{"compound": "SrCu6P2", "space_group": "P4/mmm, tetragonal", "method": "r²SCAN", "remark": "without LO-TO splitting", "highest Γ-point phonon frequency [cm-1]": 328}
{"compound": "ordered Ga0.5Al0.5Bi", "space_group": "R3m, rhombohedral", "method": "r2SCAN+rVV10", "1D u_rms(Ga) at 0 K [Å]": 0.048, "1D u_rms(Al) at 0 K [Å]": 0.056, "1D u_rms(Bi) at 0 K [Å]": 0.037}
{"compound": "SrPd4P2", "space_group": "P42/mnm, tetragonal", "method": "r²SCAN", "temperature coefficient of resistivity at room temperature [% per K]": 0.36, "volume resistivity at 77 K [μΩ cm]": 9.0, "lowest 8 nm nanowire resistivity among the three axes at room temperature [μΩ cm]": 45, "electronic mean free path λ at room temperature weighted by contribution to the current [nm]": 3.9, "Drude scattering time τ at room temperature [fs]": 7.6, "carrier thermal conductivity at room temperature according to the Wiedemann–Franz law [W m⁻¹ K⁻¹]": 15}
{"compound": "sodium chromate (Na2CrO4)", "space_group": "Cmcm, orthorhombic", "experiment": "volume 13.84 Å³/atom (diffraction)", "method": "r²SCAN", "cell volume per atom [Å³ per atom]": 14}
{"compound": "ordered Ba0.8Sr0.2Te", "space_group": "R-3m, rhombohedral", "method": "r2SCAN+rVV10", "1D u_rms(Ba) at 298 K [Å]": 0.110, "1D u_rms(Sr) at 298 K [Å]": 0.112, "1D u_rms(Te) at 298 K [Å]": 0.110}
{"compound": "BiAl2S4", "space_group": "P4/nnc, tetragonal", "method": "r2SCAN + SOC", "undoped electrical conductivity over relaxation time along the a axis at 900 K [×10¹⁸ per Ω m s]": 2.4e-05, "undoped electrical conductivity over relaxation time along the c axis at 900 K [×10¹⁸ per Ω m s]": 3.4e-05}
{"compound": "Ba2BiScO6", "space_group": "Fm-3m, cubic", "method": "r²SCAN", "1D u_rms(Ba) at 0 K [Å]": 0.037, "1D u_rms(Bi) at 0 K [Å]": 0.025, "1D u_rms(Sc) at 0 K [Å]": 0.039, "1D u_rms(O) at 0 K [Å]": 0.064}
{"compound": "Cs2NiP2S6", "space_group": "P21/c, monoclinic", "method": "r2SCAN+rVV10", "convex hull distance ΔE_hull [meV per atom]": 0.0, "cohesive energy of the solid [eV/atom]": 3.78, "volumetric mass density [g/cc]": 3.38}